Calculated properties

monoclinic MnFeCo3 (Cm) was studied in r2SCAN meta-GGA, where its cell volume per atom equals 11.6 Å^3/atom.
hexagonal MgCN2 (P6_3/mmc) was studied in HSE06 hybrid DFT, where its cell volume per atom equals 10.9 Å^3/atom.
Na3VO4·3H2O (R3) was studied in r²SCAN+rVV10, where its cell volume per atom equals 9.2 Å^3/atom.
When ZrO2 (P42/nmc) is measured, the volume is 11.16 Å³/atom (diffraction). tetragonal ZrO2 was studied in r²SCAN+rVV10, where its cell volume per atom equals 11.2 Å^3/atom.